beta-Ge₃N₄ [P6₃/m], (0001) slab, 4.6 Å thick layer by DFT (LDA) → E_vac − E_CBM 6.0 eV
monoclinic Ag3 Cl5 Na2 [C2/m], (010) slab, 5.9 Å thick layer by DFT-PBEsol → E_vac − E_CBM 3.4 eV
InS [P-6m2], sheet, 3 layers by PBE+D3(BJ) → E_vac − E_CBM 4.8 eV
B2 N1 P1, (11-20) film, approximately 7 Å thick, indexed in the ordered unit cell, with Sb on the outermost P sites by HSE06@PBE → E_vac − E_CBM 3.6 eV
alpha-GeSe [Pnma], sheet, 3 layers by rev-vdW-DF2 → E_vac − E_CBM 3.8 eV; vs experiment: GeSe (Pnma): electron affinity = 4.27 eV (ionisation energy less the band gap)
monoclinic Ge2 S1 Se1 [P2₁/m], sheet, 4-layer stack by DFT (LDA) → E_vac − E_CBM 3.9 eV
MoSeS [C2/m], sheet, 2 layers by PBE+D3(BJ) → E_vac − E_CBM 4.1 eV
orthorhombic Br3 Cs1 Sr1 [Pnma], (100) slab, 4.2 Å thick layer by HSE06@PBE → E_vac − E_CBM 2.1 eV
zinc-blende InP [F-43m], (110) surface, 16.8 Å film by DFT-PBE → E_vac − E_CBM 4.3 eV; vs experiment: electron affinity = 4.4 eV ((110) face, derived from the photoelectric threshold)
orthorhombic Al2 Ga2 N3 P1 [Fmm2], (110) slab, 4.8 Å thick layer by DFT-PBE → E_vac − E_CBM 3.7 eV
rhombohedral N2 Si1 Zn1 [R3m], (112̄0) slab, 4.6 Å thick layer by DFT (LDA) → E_vac − E_CBM 4.7 eV
monoclinic Al1 Ga1 S3 [C2/m], (001) slab, 13.5 Å thick layer by AM05 → E_vac − E_CBM 4.7 eV
orthorhombic S2 Se1 Zn3 [Imm2], (100) slab, 5.8 Å thick layer by PBE+D4 → E_vac − E_CBM 3.6 eV
SiGe [Pmma], (100) surface, 15.8 Å film, hydrogen-capped by HSE06@PBE → E_vac − E_CBM 3.4 eV
monoclinic Bi2 In1 Sb1 Te6 [Pm], sheet, number of layers: 1 by RPBE+D3 (remark: doubtful) → E_vac − E_CBM 4.6 eV
tetragonal SrHfO3 [I4/mcm], (100) surface, 8.7 Å film by DFT-PBE → E_vac − E_CBM 2.3 eV